DFT results

Compound, Space group, System, Method, Remark, Result, expt.
ordered PbS0.5Se0.5, R-3m, "(11-20) facet, 8.6 Å film", HSE03, -, electron affinity χ 3.34 eV, -
ZrFe6Si3Ge3, P3m1, -, MACE-MPA-0 (machine-learned potential), not the ground state, formation energy per atom -0.35 eV atom⁻¹, -
Y3BiSe4, Pm-3m, -, GGA-PBEsol, -, "near-Fermi-level density of states (DOS, window half-width ≈ 0.4 eV) 0.507 states/eV per atom", -
AgCuIn4, I422, -, PET-MAD-S 1.6 (machine-learned potential), without LO-TO splitting, highest-frequency Γ mode without LO–TO splitting 175 cm^-1, -
InN, -, "(10-10) slab, about 12 Å thick", r2SCAN meta-GGA, -, electron affinity χ 4.90 eV, -
FeB-type TiB, -, "(001) facet, 6.7 Å film", SevenNet-l3i5 (machine-learned potential), -, E_surf 2.96 J/m2, -
ordered Ga0.5Al0.5Te, P3m1, -, PET-MAD-S 1.6+D3(BJ) (machine-learned potential), -, isotropic shear modulus μ (Hill approximation) 16.23 GPa; VRH-averaged elastic modulus E 39.88 GPa; elastic modulus C11 75.36 GPa; elastic modulus C12 19.90 GPa; elastic modulus C13 7.85 GPa; elastic modulus C33 27.88 GPa, -
Co2AsI, P-6m2, "(11-20) facet, 9.0 Å film", GGA-PBE, -, E_vac − E_F 4.55 eV, -
InGaSb2, Cm, -, GGA-PBEsol, -, "near-Fermi-level density of states (DOS, window half-width ≈ 0.2 eV) 0.411 states/eV per atom", -
vacancy-ordered double perovskite Rb2PtI6, -, "(111) facet, 12.9 Å film", HSE06@PBE, -, calculated E_g (direct) 1.441 eV, bulk Rb2PtI6 (Fm-3m): band gap 1.33 eV (powder)
ordered Ge0.5Si0.5O2, Cmmm, "(010) facet, 9.2 Å film", WC, -, ionization potential (IP) 7.55 eV, -
HfZr2N3, P-3m1, "(10-10) facet, 11.1 Å film", GGA-PBEsol, -, "near-Fermi-level density of states (DOS, window half-width ≈ 0.2 eV) 0.365 states/eV per atom", -
HfSTe, P3m1, "P substituting for S, 1 in 9", r2SCAN+D3(BJ), -, "near-Fermi-level density of states (DOS, window half-width ≈ 0.4 eV) 0.117 states/eV per atom", -
ZrSnS4, P3m1, "In_{Sn}, 1 in 4", HSE06 hybrid DFT, -, calculated largest energy gap near the Fermi level 1.548 eV; calculated occupied-unoccupied gap 0.000 eV; total magnetization of the cell 0.976 μ_B; maximum local spin moment 0.102 μ_B, -
Sc3In2AlN6, C2/m, "(100) surface, 6.8 Å film", GGA-PBE, -, electron affinity χ 2.44 eV, -
MgCuAs, P4/nmm, "(001) facet, 12.6 Å film", GGA-PBE, doubtful, "near-Fermi-level density of states (DOS, window half-width ≈ 0.2 eV) 0.090 states/eV per atom", -